First-principles data

## cubic Mn$_{3}$Si (trimanganese silicide) (space group Fm-3m), -3.6% strain applied along the [001] axis
AM05+SOC results
calculated band gap: 0.00 eV
measured: unstrained Mn3Si (Fm-3m): band gap = 0 eV (metallic, no gap)

## zinc-blende AlAs (space group F-43m), +1% biaxial strain in the (111) plane, other dimensions held
DD-r2SCANH results
calculated band gap: 2.26 eV
measured: unstrained AlAs (zinc blende, F-43m): band gap = 2.1 eV (photoresponse of surface barrier contact)

## cubic TiIrAgCu (space group F-43m)
rMS-RPBEl results
calculated band gap: 0.00 eV

## tetragonal Pd$_{3}$Hg (space group I4/mmm), at the lattice parameters of Pd$_{3}$In
DFT-HSE06 results
calculated band gap: 0.00 eV

## LiVSe3 (space group Cm)
M11 results
calculated band gap: 5.99 eV

## GeP (space group R3m)
DFT (LDA) results
calculated band gap: 0.00 eV
measured: GeP (C2/m): band gap = 0.9 eV

## hexagonal AuF$_{3}$ (gold trifluoride) (space group P6$_{3}$22)
HISS results
calculated band gap: 0.00 eV

## Ti3MoCo2 (space group P4/mmm)
SCAN results
calculated band gap: 0.00 eV

## HfRuRhIn (space group F-43m)
DFT-HSE06 results
calculated band gap: 0.00 eV

## hexagonal BaSrZr$_{2}$O$_{6}$ (space group P-6m2)
DFT-PBEsol results
calculated band gap: 3.14 eV

## tetragonal Ti$_{4}$TaCo$_{3}$ (space group P4/mmm), +0.8% strain applied along the [110] axis
DFT-PBEsol results
calculated band gap: 0.00 eV

## monoclinic MgCdZn$_{2}$Te$_{2}$S$_{2}$ (space group Cm)
DD-RSH-CAM results
calculated band gap: 2.51 eV

## tetragonal NbRh$_{2}$Al (space group P4/mmm)
DFT-HSE06 results
calculated band gap: 0.00 eV

## monoclinic Sr$_{2}$ZnCdO$_{2}$Se$_{2}$ (space group Cm), at the lattice parameters of Sr$_{2}$ZnCdO$_{2}$Te$_{2}$
DD-r2SCANH results
calculated band gap: 3.17 eV

## CdZnGe2Sb4 (space group I-4), on the lattice of CdZnSn2Sb4
DFT-HSE06 results
calculated band gap: 0.00 eV

## SnS (space group Cmc21), -3% biaxial strain in the (001) plane
r2SCANh results
calculated band gap: 1.56 eV
measured: unstrained SnS (phase not stated): band gap = 1.1 eV (indirect, bulk)

## orthorhombic La$_{4}$AsTe$_{3}$ (space group Cmmm)
HSE03 results
calculated band gap: 0.00 eV

## InAl7N5AsP2 (space group Pm), +1% uniaxial strain along [010]
evGW@r2SCAN results
calculated band gap: 0.88 eV

## Hf4CN3 (space group P-3m1)
DFT-PBEsol results
calculated band gap: 0.00 eV

## tetragonal CdCoSnSe$_{4}$ (space group I-4)
r2SCAN0 results
remark: not the ground state
calculated band gap: 2.70 eV

## trigonal Sn$_{3}$SeS$_{5}$ (space group P3m1), +1.5% equibiaxial strain in (0001)
GLLB-SC results
calculated band gap: 1.88 eV

## cubic Ba$_{2}$As (space group Fm-3m)
TM results
calculated band gap: 0.00 eV

## CaFeOS (space group Cmc21)
DFT-HSE06 results
calculated band gap: 2.74 eV
measured: CaFeOS (polar hexagonal layered, CaZnOS type, P63mc): band gap = 1.43 eV (powder, diffuse reflectance UV-visible spectroscopy)

## tetragonal Na$_{2}$K$_{2}$SSe (space group P4mm)
DD-RSH-CAM results
calculated band gap: 3.25 eV

## Sn2Pb2S2TeSe (space group Pm)
mBJ results
calculated band gap: 0.96 eV

## monoclinic Sn$_{2}$Si$_{3}$ (space group Cm), at the lattice parameters of Ge$_{2}$Si$_{3}$
DFT-PBEsol results
calculated band gap: 0.00 eV

## tetragonal CoCu$_{8}$ (space group I4/mmm), at the lattice parameters of CoNi$_{8}$
DFT-HSE06 results
calculated band gap: 0.00 eV

## orthorhombic AlGaO$_{2}$ (space group Imm2)
DFT (LDA) results
calculated band gap: 2.59 eV

## trigonal TiMo$_{2}$S$_{4}$Se$_{2}$ (space group P-3m1)
HISS results
calculated band gap: 0.00 eV

## tetragonal Tl$_{3}$RbS$_{2}$ (space group P-4m2), at p = 0.5 GPa
DFT (LDA) results
calculated band gap: 0.00 eV

## rhombohedral ZrTeHCl (space group R3m)
r2SCAN+D3(BJ) results
calculated band gap: 1.79 eV

## monoclinic BaBeGeO$_{4}$ (space group Cm)
DFT-HSE06 results
calculated band gap: 5.83 eV